Simulation summary

La2Ti3O9 (Pmmm) / r²SCAN / density: 5.35 g/cm³ / energy above competing phases: 25 meV/atom / cohesive energy: 6.94 eV/atom
Ti4Ni2O (111) surface (Fd-3m), slab: large / r²SCAN / adsorption energy of F by r2SCAN: -3.05 eV
spinel Mn ferrite, start: r²SCAN+U / G0W0 from r2SCAN+U / band gap by G0W0 from r2SCAN+U: 1.75 eV / least direct gap within one spin by G0W0 from r2SCAN+U: 1.75 eV / splitting of the conduction edge between the spins by G0W0 from r2SCAN+U: 2.14 eV / splitting of the valence edge between the spins by G0W0 from r2SCAN+U: 1.13 eV [observed: MnFe2O4 (Fd-3m): optical gap = 1.5 eV (nanostructure, 6 nm, diffuse reflectance)]
CaMnTeO6 (P312) / r2SCAN+U / volume: 12.4 Å³ per atom
Cd3BeS4 (I-42m) / a search for surface states (r2SCAN+rVV10) (remark: may differ on a face or cut of like energy) / computed reach of empty surface states into the gap: 0.00 eV / computed reach of filled surface states into the gap: 0.01 eV / computed part of the gap that surface states fill: 0.01 eV
Ca2Zr3O8 (C2/m) / r²SCAN / depth of the self-trapped hole's level: 2.16 eV / hole self-trapping energy: 0.78 eV / depth of the level of a hole self-trapped on O: 2.16 eV
BaSrLa8Si6O26 (0001) surface (P3) / r²SCAN / surface energy: 0.88 J/m²
wurtzite InN (P63mc), no spin / r2SCAN+rVV10 / volume: 15.5 Å³ per atom [observed: InN (P63mc): volume = 15.39 Å³/atom (diffraction)]
Rb2AuCd (R3m) / r2SCAN+rVV10 / shear modulus: 3 GPa / Young's modulus: 7 GPa
Ca5Si2N6 (C2/c), (11-1) surface / r2SCAN+rVV10 / surface energy: 1.28 J/m²
BiBe26Se27 (F-43m) / r²SCAN / volume: 17.9 Å³ per atom
SrAl4O7 (strontium dialuminate) (C2/c), (111) surface plane / HSE06, as a correction to r2SCAN+rVV10 (remark: about 1.5 eV more on a face of like energy) / ionisation energy by HSE06: 6.91 eV / electron affinity by HSE06 at the most stable face: 1.32 eV
Mn2Pt5Ge (110) surface (Pbam) / r²SCAN / work function: 4.79 eV
SrTeO4 (strontium tellurate) (Pbcn), (110) surface plane / r²SCAN (remark: perhaps lowered by a distortion) / surface energy: 0.69 J/m²
TaFePd6 (P4/mmm) / r²SCAN / energy of formation: -0.32 eV per atom
Ag16Be8Sn8OTe32 (Cm), non-spin-polarized / r2SCAN+rVV10 / density: 5.95 g/cm³ / cohesive energy: 3.15 eV/atom / states at Fermi level: 0.294 per eV per atom
Ag8Sn3RuTe4S8 (113) surface (Fmm2) / r2SCAN+rVV10 / surface energy: 0.47 J/m²
Ba3Sr4O7 (Immm) / r²SCAN / bulk modulus: 82 GPa
CaPtGa5 (P4/mmm) / r²SCAN / shear modulus: 40 GPa / Young's modulus: 101 GPa
AgMg2AlSe4 (Pmn21) / r²SCAN / computed least direct gap: 2.57 eV
Sb2S3 (antimony sulfide) (R-3m) / HSE06 / computed least direct gap: 0.83 eV [observed: Sb2S3 (Pnma): smallest direct gap = 1.72 eV (single crystal, direct, optical absorption)]
DyCuIn (P-62m), (0001) surface / r²SCAN / surface energy: 1.37 J/m²
AgCuGa2Al8S16 (I-4m2) / HSE06 / computed band gap with spin-orbit coupling: 2.86 eV / density: 2.90 g/cm³ / energy above competing phases: 31 meV/atom
oxyvanite (trivanadium pentoxide) / r²SCAN / net moment: 0.62 μB per atom
Mg6ZrS8 (Fm-3m) / r²SCAN / elongation of the equilibrium shape: 1 / flatness of the equilibrium shape: 1 / mean surface energy of the equilibrium shape: 0.509 J/m² / formation energy of a 5 nm particle: -1.598 eV per atom
Ti24Al8C32O (Cm), non-spin-polarized / r²SCAN / density: 4.53 g/cm³ / cohesive energy: 6.61 eV/atom / states at Fermi level: 0.132 per eV per atom
W24Mo7Sb (Fm-3m) / r²SCAN / volume: 15.9 Å³ per atom
Ca3WO6 (P21/c) / HSE06 / computed least direct gap: 4.90 eV / computed band gap with spin-orbit coupling: 4.64 eV [observed: band gap = 3.6 eV (powder, diffuse reflectance)]
Mn2Fe7 (P-3m1) / r²SCAN / mean energy of a set of vacancies: 1.11 eV
YSb7(PO4)8 (Cm) / rev-vdW-DF2 / energy of formation: -2.10 eV per atom
MgRh3 (010) surface (Imm2) / the study of adsorption in HSE06 (starting from r2SCAN's structures) (remark: on one of two sides that nearly tie) / adsorption energy of H by HSE06: -1.003 eV
Mg2BiN (R-3m) / r²SCAN / density: 6.41 g/cm³ / energy above competing phases: 29 meV/atom / cohesive energy: 3.24 eV/atom / states at Fermi level: 0.10 per eV per atom